{"formula": "TaNi₅", "sg": "No. 216", "xc": "rMS-RPBEl", "volume [Å³/atom]": 11.6}
{"formula": "Ti₄CuInN₂", "sg": "No. 187", "xc": "PBEsol+DMFT", "largest lasting moment of a d shell in the paramagnet [μB]": 0.114, "largest instantaneous moment of a d shell [μB]": 1.561, "mass enhancement of the quasiparticles": 1.171}
{"formula": "strontium orthostannate", "sg": "No. 64", "case": "-3% biaxial strain in the (100) plane", "xc": "DFT (r2SCAN)", "computed band gap [eV]": 3.97, "measured": "unstrained Sr2SnO4 (Cmce): optical gap = 4.6 eV (roughly, at an unstated temperature, by optical absorption)"}
{"formula": "BaAsF", "sg": "No. 63", "case": "+2% biaxial strain in the (001) plane, other dimensions held", "xc": "DFT (r2SCAN)", "mean distance to the nearest neighbour [Å]": 2.609, "shortest distance from F to its first shell of neighbours [Å]": 2.667, "longest distance from F to its first shell of neighbours [Å]": 2.704}